1. Cs2HfCl4Br2 [I4/mmm]: GGA-PBEsol formation energy -2.01 eV per atom
2. Rb2NaZnF6 [I4/mmm], constrained to the K2NaZnF6 lattice: PET-MAD-S 1.6 (machine-learned potential) (remark: without LO-TO splitting) highest zone-center phonon 500 cm⁻¹
3. rhombohedral KNbO3, +1% equibiaxial strain in (10-10): r²SCAN energy relative to the unstrained cell 1.228 meV/atom, mean in-plane stress, positive in tension 1.779 GPa
4. AgAu3Al [Cm]: GGA-PBEsol density of states within about 0.4 eV of the Fermi level 0.278 states/eV per atom, highest zone-centre vibration of the computed cell 217.0 cm⁻¹
5. CoCuAl2 [Cmme]: r²SCAN density of states within about 0.2 eV of the Fermi level 0.104 states/eV per atom
6. Cd2Hg3S3Se2 [Imm2], (001) in-plane biaxial strain of +2.4%, no out-of-plane cell relaxation: r²SCAN mean in-plane stress, positive in tension 2.525 GPa
7. CaSb2SnO6 [R3]: GGA-PBEsol formation energy -1.76 eV per atom
8. Ge [Cmcm]: r2SCAN+SOC density of states within about 0.2 eV of the Fermi level 0.411 states/eV per atom, mean Fermi velocity 14.83 10⁵ m/s
9. cinnabar-type CdTe [P3_121]: HSE volume 31.4 Å³ per atom; vs experiment: CdTe (F-43m): volume = 34.01 Å³/atom (diffraction)
10. ordered Hg0.25Zn0.75S [Cm], at 2 GPa: GGA-PBEsol calculated smallest direct gap 1.208 eV
11. Lu4Se3O4 [Amm2]: MACE-MPA-0 (machine-learned potential) formation energy -2.91 eV per atom
12. MgO [P4_2/mnm]: r²SCAN bulk modulus 121 GPa; vs experiment: MgO (Fm-3m): bulk modulus = 162.2 GPa (298 K, isothermal)
13. La2CuAl3 [Cm]: MACE-MPA-0 (machine-learned potential) bulk modulus 53 GPa
14. MgRhPtAu [Pmmm]: HSE volume 15.4 Å³ per atom
15. HfSiGe2O8 [Cmmm]: DFT-LDA electron effective mass 0.35 electron masses
16. chalcopyrite CdGeP2 [I-42d]: r²SCAN volume 22.5 Å³ per atom; vs experiment: volume = 22.15 Å³/atom (diffraction)
17. Sc3GaAl3Ge2 [P-62m]: PET-OMAD-S (machine-learned potential) volume 17.6 Å³ per atom
18. BaSrGaGe [Amm2]: HSE calculated band gap 0.00 eV
19. ordered Cd0.5Zn0.5Te [Pmc2_1], [100]–[001] shear strain: +3%: GGA-PBEsol (remark: doubtful) static dielectric constant 11.3
20. Ba2LaNbO6 [I4/m]: GGA-PBEsol formation energy -3.10 eV per atom
21. cassiterite (SnO2), +2.4% equibiaxial strain in (110): HSE calculated smallest direct gap 2.282 eV; vs experiment: unstrained SnO2 (rutile, P42/mnm): band gap = 3.7 eV
22. Cu3Sn [Pm-3m]: rev-vdW-DF2 volume 14.4 Å³ per atom; vs experiment: Cu3Sn (Cmcm): volume = 14.29 Å³/atom (293 K, diffraction)
23. Cs2KCuF6 [Fm-3m], -0.8% equibiaxial strain in (111): PBEsol+D3(BJ) magnetic moment 0.20 μB per atom
24. ZrNbRuC [P6_3mc]: MACE-MPA-0 (machine-learned potential) lowest optical phonon at the zone centre (negative if imaginary) 37.08 cm⁻¹
25. NbTa2Mo5 [I4/mmm]: r²SCAN phonon-limited resistivity at 300 K 4.7 μΩ cm
26. wurtzite BeO [P6_3mc], -2% equibiaxial strain in (10-10): DFT-LDA volume 6.5 Å³ per atom; vs experiment: unstrained BeO (P63mc): volume = 6.90 Å³/atom (diffraction)
27. NbTaV [Imma]: HSE volume 16.8 Å³ per atom
28. Cd6ZnSe7 [R3m]: BEEF-vdW (remark: doubtful: it includes the strain energy of another functional's geometry) formation energy -0.61 eV per atom
29. ordered Ta0.5Nb0.5N [Pmm2]: HSE12s calculated band gap 0.00 eV
30. Zr4NiCu3 [P4/mmm]: r2SCAN+rVV10 formation energy -0.15 eV per atom
31. chalcopyrite ZnSiP2, at 2.5 GPa: GGA-PBEsol volume 18.2 Å³ per atom
32. H5NCl2 [Imm2], at 4 GPa: HSE06+D3 calculated band gap 7.37 eV